First-principles data

Formula & Space group & Theory & Calculated VBM–CBM gap [eV] & measured \\
\hline
CrTaO4 & I41md & HSE06 hybrid DFT & 4.03 & CrTaO4 (alloy, P42/mnm): band gap = 2.82 eV (UV-vis diffuse reflectance) \\
Ca3MnN3 & P63/m & HSE06 hybrid DFT & 1.29 & - \\
rhombohedral Ga4Zr10Sc2C7Br & R3m & r2SCAN meta-GGA & 0.00 & - \\
tetragonal VSb2 (vanadium diantimonide) & I4/mcm & r2SCAN meta-GGA & 0.00 & - \\
orthorhombic Zn15Mg16BaTe32 & F222 & HSEsol & 2.50 & - \\
orthorhombic BaNiO3 (barium nickelate) & Pnma & r2SCAN+U & 1.98 & - \\
trigonal La2CCl2 & P-3m1 & r2SCAN+rVV10 & 0.65 & - \\
orthorhombic CrBO3 (chromium borate) & Pnma & HSE06 hybrid DFT & 4.01 & - \\
rhombohedral C4H2B3N3 & R3m & HSE06 hybrid DFT & 3.45 & - \\
monoclinic SnTi2HfC2Sb & P2/m & r2SCAN meta-GGA & 0.00 & - \\
cubic HgCsBr3 & Pm-3m & r2SCAN+rVV10 & 0.00 & HgCsBr3 (trigonal noncentrosymmetric, P32): band gap = 3.0 eV (powder, UV-vis diffuse reflectance) \\
LiSi6N4 & Cc & HSE06 hybrid DFT & 1.37 & - \\